DFT results

| formula | space group | case | experiment | functional | remark | result |
|---|---|---|---|---|---|---|
| Sn3Si4Ge7 | R3m | R3m order with 14% unlike pairs | - | GFN1-xTB (tight binding) | - | volume per atom 25.2 Å^3/atom |
| ScNi$_5$ | P6/mmm | - | volume 12.34 Å³/atom (diffraction) | SevenNet-0 (machine-learned potential) | - | volume per atom 12.8 Å^3/atom |
| ordered AlP$_{0.5}$As$_{0.5}$ | P3m1 | - | - | LDA | - | volume per atom 21.1 Å^3/atom |
| Ag$_3$Al$_5$ | P4/mmm | - | - | PET-OMAD-S (machine-learned potential) | - | volume per atom 16.2 Å^3/atom |
| CaZnCl$_4$ | - | two-dimensional (2D) nanosheet, +1.5% biaxial strain in its plane | - | revPBE+D3 | - | theoretical smallest direct gap 4.262 eV |
| HfBiCl | - | two-dimensional (2D) nanosheet, +3% biaxial strain in its plane | - | PBE | doubtful | electron work function 3.75 eV |
| AlB$_5$N$_6$ | P$\bar{6}$2m | +3% uniaxial strain along [1-100], other dimensions held | - | rev-vdW-DF2 | - | directionally averaged hole effective mass (harmonic mean) 1.058 mₑ; elastic strain energy 18.67 meV per atom; uniaxial stress σ (positive in tension) 20.38 GPa |
| laffittite (AgHgAsS$_3$) | - | - | - | r²SCAN+D3(BJ) | - | effective mass of electrons 0.63 mₑ |
| Cu$_2$CdSnO$_4$ | I4mm | at 5 GPa | - | r²SCAN+D3(BJ) | - | volume per atom 11.7 Å^3/atom |
| Ge$_2$Sc$_2$SeTe$_4$ | Cm | - | - | PBEsol | - | isotropic aggregate V$_S$ 2.264 km s⁻¹; θ$_D$^el 249.1 K |
| Cd$_2$ZnCl$_6$ | P$\bar{3}$m1 | - | - | PET-OMAD-S+D3(BJ) (machine-learned potential) | - | ΔH$_f$ -1.16 eV/atom |
| NbWS$_3$Se | P3m1 | - | - | PBE+D3(BJ) | - | ΔH$_f$ -0.95 eV/atom |
| HfZr$_2$NbO$_8$ | P$\bar{4}$m2 | +3% biaxial strain in the (110) plane | - | PBEsol | - | unit-cell edge length a 3.593 Å; lattice parameter c 10.53 Å; D$_{calc}$ 7.117 g cm⁻³; mean nearest-neighbour (NN) spacing 2.056 Å; shortest Zr–neighbor distance in the first coordination shell 2.065 Å; maximum first-shell bond length around zirconium 2.068 Å |
| VNbO4 | Cmmm | +0.5% biaxial strain in the (001) plane | - | PBEsol | - | unit-cell edge length a 6.604 Å; unit cell dimension b 6.696 Å; lattice parameter c 2.949 Å; D$_{calc}$ 5.293 g cm⁻³; mean nearest-neighbour (NN) spacing 1.983 Å; shortest Nb–neighbor distance in the first coordination shell 1.995 Å |
| delafossite CuTaN$_2$ | - | +1.6% biaxial strain in the (10-10) plane | - | r2SCAN | doubtful | effective mass of electrons 0.37 mₑ |
| CuLi$_2$F$_3$ | I4/mmm | - | - | PET-MAD-S 1.6 (machine-learned potential) | doubtful: it relaxed to a cell whose proportions differ from the given one's by over 8% | polycrystalline shear modulus in the Voigt-Reuss-Hill approximation 16.17 GPa; modulus of elasticity (Hill average) 45.42 GPa; single-crystal elastic constant C11 108.8 GPa; single-crystal elastic constant C12 72.29 GPa; single-crystal elastic constant C13 69.00 GPa; single-crystal elastic constant C33 85.38 GPa |